hybrid DFT (HSE06) gives F44 Pa4 Sr7 Zr1 (P1, triclinic) a calculated smallest valence-to-conduction band separation at the same k-point of 3.77 eV. hybrid DFT (HSE06) predicts that La3 O6 Y1 (Ia-3, cubic) has a calculated smallest valence-to-conduction band separation at the same k-point of 4.78 eV and a calculated band gap with SOC of 4.52 eV. hybrid DFT (HSE06) gives Bi1 Nb1 O4 (P-1, triclinic) a calculated smallest valence-to-conduction band separation at the same k-point of 3.83 eV and a calculated band gap with SOC of 3.66 eV. Experiment gives Bi1 Nb1 O4 (P-1) a band gap of 3.36 eV (powder, diffuse reflectance) and an optical gap of 3.36 eV (at an unstated temperature, by diffuse reflectance, on a polycrystal). r2SCAN+rVV10 gives GeSb2Se4 (R-3m) a calculated smallest valence-to-conduction band separation at the same k-point of 0.26 eV.